## tin monoxide (Pmn2₁)
rev-vdW-DF2 results
calculated smallest direct gap: 2.070 eV
measured: SnO (P4/nmm): smallest direct gap = 2.27 eV

## VMoCo2Si2 (P-4m2), neutral Co-on-V antisite, 24-atom cell
PBE results
remark: doubtful
DOS near E_F (about ±0.4 eV): 0.475 states/eV per atom
electron spin polarization in an energy window around E_F: -29.33 %

## MoWS₄ (molybdenum tungsten sulfide) (P6̄m2), rhenium-for-molybdenum substitution (ReMo), under -1% of biaxial strain in the (0001) plane, 1 in 4
TASK results
remark: doubtful
total spin moment per cell: 0.292 μB
largest local spin magnetic moment μ_spin: 0.138 μB

## copper chromium disulfide (R3m)
PBEsol results
largest local spin magnetic moment μ_spin: 2.598 μB
measured: ordered moment = 2.37 μB (for Cr, by neutron diffraction)

## sulfur (P3₁21), bromine at a substitutional site (BrS), under +1.5% of biaxial strain in the (0001) plane, 1 in 24
PBE results
total spin moment per cell: 1 μB
largest local spin magnetic moment μ_spin: 0.234 μB

## ScGaAl₂O₆ (scandium gallium aluminum oxide) (R3), neutral gallium vacancy (VGa), 40-atom cell
PBEsol results
total spin moment per cell: 2.999 μB
largest local spin magnetic moment μ_spin: 0.347 μB

## BAlAsSb (Pmm2), neutral antimony-on-arsenic antisite (SbAs), 32-atom cell
PBEsol results
DOS near E_F (about ±0.4 eV): 0.106 states/eV per atom

## HfZrSi₂ (hafnium zirconium silicide) (Pmc2₁), (0 1 0) facet, 5.3 Å film
PW91 results
remark: doubtful: it includes the strain energy of another functional's geometry
surface energy per unit area: 2.23 J/m²

## CrNbS₂Se₂ (P2/m)
rev-vdW-DF2 results
DOS near E_F (about ±0.2 eV): 0.439 states/eV per atom
electron spin polarization in an energy window around E_F: 17.19 %
largest local spin magnetic moment μ_spin: 2.397 μB

## In₆As₅Sb (Pm)
r²SCAN+rVV10 results
calculated occupied-unoccupied gap: 0.000 eV

## In₄SiGe₃O₁₄ (R3̄m)
PBE results
conduction-band effective mass: 0.19 m_0

## CdCl2 (R-3m), sheet, 4 layers
HSE06@PBE results
ionization potential: 8.92 eV

## W₂SSeTe₂ (P3m1), neutral hydrogen at an interstitial site (Hᵢ), 24-atom cell, from the pure elements
MACE-MPA-0 (machine-learned potential) results
remark: doubtful: it includes the strain energy of another functional's geometry
formation energy E_f: 0.50 eV

## In₂Ga₄As₃P₃ (Cm)
r²SCAN results
mean atomic volume: 23.2 Å3/atom

## Ga₂AlPAs₂(112̄0) slab (P3m1), 5.9 Å film
PBE+D3(BJ) results
electron affinity (EA): 4.93 eV

## Pt-Ni-Cu-Al compound PtNiCuAl₃ (P4mm), neutral platinum vacancy (VPt), 24-atom cell
r²SCAN results
DOS near E_F (about ±0.4 eV): 0.274 states/eV per atom

## InAl₃N₄ (indium aluminum nitride) (Cm), (0 1 0) facet, 8.0 Å film
LDA results
remark: doubtful: it includes the strain energy of another functional's geometry
surface energy per unit area: 2.08 J/m²

## In4P2AsSb (Pm)
r²SCAN results
ΔE_f: -0.30 eV atom⁻¹

## Zr₃MoC₄ (zirconium molybdenum carbide) (C2/m), (0 1 0) facet, 8.1 Å film
PET-OMAD-S (machine-learned potential) results
surface energy per unit area: 3.05 J/m²

## sodium tetrafluoroaurate (I4/mcm)
HSE06@PBE results
calculated occupied-unoccupied gap: 4.121 eV

## CaZrNb₂O₈ (calcium zirconium niobium oxide) (C2), neutral niobium vacancy (VNb) (site 1 of 2), 24-atom cell
PBE results
remark: doubtful
largest local spin magnetic moment μ_spin: 0.945 μB

## B₂NP(112̄0) slab (R3m), 7.2 Å film
LDA results
ionization potential: 5.22 eV

## chalcopyrite zinc germanium phosphide(1 1 0) slab, 7.8 Å film
HSE06@PBE results
electron affinity (EA): 4.42 eV
measured: ZnGeP2 (I-42d): electron affinity = 3.58 eV

## willemite-II silicon nitride, neutral silicon vacancy (VSi), 28-atom cell, N-rich
rSCAN results
remark: doubtful: it includes the strain energy of another functional's geometry
formation energy E_f: 7.90 eV

## HfMoSi (hafnium molybdenum silicide) (Pnma), (0 0 1) facet, 8.2 Å film
PBE results
work function Φ: 4.27 eV

## magnesium manganite (I4₁/a), nitrogen-for-oxygen substitution (NO), 12.5% N
r²SCAN results
remark: not the ground state
total spin moment per cell: 15 μB

## pyrite-type silicon diphosphide, boron-for-phosphorus substitution (BP), 1 in 16
PBEsol results
energy of substitution: 1.77 eV

## GaAl₂P₃ (gallium aluminum phosphide) (Imm2), (1 0 0) facet, 5.8 Å film
r²SCAN results
ionization potential: 5.79 eV

## hexagonal GST124(101̄1) slab, 7.5 Å film
PBE results
avg. NN distance r_NN: 2.841 Å
distance between the top and bottom atomic planes of the slab: 8.216 Å
shortest interatomic contact: 2.742 Å

## hafnium silicate(0 0 1) slab (P2₁/c), 10.0 Å film
PBEsol results
electron affinity (EA): 2.56 eV

## ZrPtSi2 (Pmn21), (010) surface, 11.5 Å film
optB86b-vdW results
DOS near E_F (about ±0.2 eV): 0.473 states/eV per atom

## BaCaHf2O6 (I-42m)
r²SCAN results
remark: doubtful
directionally averaged hole effective mass (harmonic mean): 1.360 m_0